MACE-MPA-0 (machine-learned potential) gives ordered Cd0.2Zn0.8O (I4/mmm) a mean atomic volume of 11.0 Å^3/atom.

DD-PBE0 predicts that aluminum tantalate (C2/m) has a calculated lowest direct band-gap energy E_dir of 7.054 eV.

sX-LDA gives BaCu2O2 (I41/amd) ([100], [001] shear strain component = +1.5%) a calculated lowest direct band-gap energy E_dir of 2.990 eV.

rSCAN predicts that ScAgCd2 (Fm-3m) has a mean atomic volume of 19.7 Å^3/atom.

DFT-r2SCAN gives In2Ga2N3As (Pmm2) (constrained to the In2Al2N3As lattice) a mean nearest-neighbour distance of 2.073 angstrom and a Ga-site bond distance averaged over the first neighbor shell of 1.993 angstrom.

DFT-HSE06 predicts that silver aluminum sulfide (R-3m) has a calculated band-gap energy of 2.64 eV. Experimentally, AgAlS2 (I-42d) has a band gap of 3.13 eV (single crystal, room-temperature gap).

DFT-PBEsol predicts that TaNbN2 (P-6) (remark: without LO-TO splitting) has a highest Γ-point phonon frequency of 705 cm⁻¹.

OFR2 gives Pt2AuCu (P4/mmm) (remark: doubtful: it includes the strain energy of another functional's geometry) a formation energy per atom of -0.03 eV atom⁻¹.

DFT-PBEsol gives potassium fluoroselenite (P21/m) a mean atomic volume of 18.3 Å^3/atom.

SevenNet-0 (machine-learned potential) predicts that NaSe3 (Imm2) has a formation energy per atom of -0.40 eV atom⁻¹.

DFT-PBEsol gives Pd3WSe5 (R3) a lowest zone-center optical phonon frequency (negative if imaginary) of 56.43 cm⁻¹.

r2SCAN+rVV10 predicts that Al4P2AsSb (I-42m) has a formation energy per atom of -0.53 eV atom⁻¹.

DFT-r2SCAN predicts that B2NSb (I-42d) has a mean atomic volume of 11.0 Å^3/atom.

HISS+SOC gives AgCuInGaTe4 (I-4) a calculated lowest direct band-gap energy E_dir of 1.266 eV.

r2SCAN+D4 predicts that sphalerite (zinc sulfide) (uniaxial strain ∥ [001]: -2%) has a lowest zone-center optical phonon frequency (negative if imaginary) of 278.2 cm⁻¹, an orientationally averaged electronic relative permittivity ε_r,∞ of 5.437, an orientationally averaged refractive index in the long-wavelength limit of 2.332 and a double refraction (n_e − n_o) of -0.022. In the lab, unstrained ZnS (wurtzite, P63mc) shows a size of the birefringence of 0.004 (single crystal, at 1400 nm). In the lab, unstrained ZnS (zincblende, F-43m) shows an electronic permittivity of 5.14. In the lab, unstrained ZnS (β, F-43m) shows a refractive index of 2.4.

DFT-PBEsol gives ScPt2Si2 (I4/mmm) a mean atomic volume of 15.9 Å^3/atom.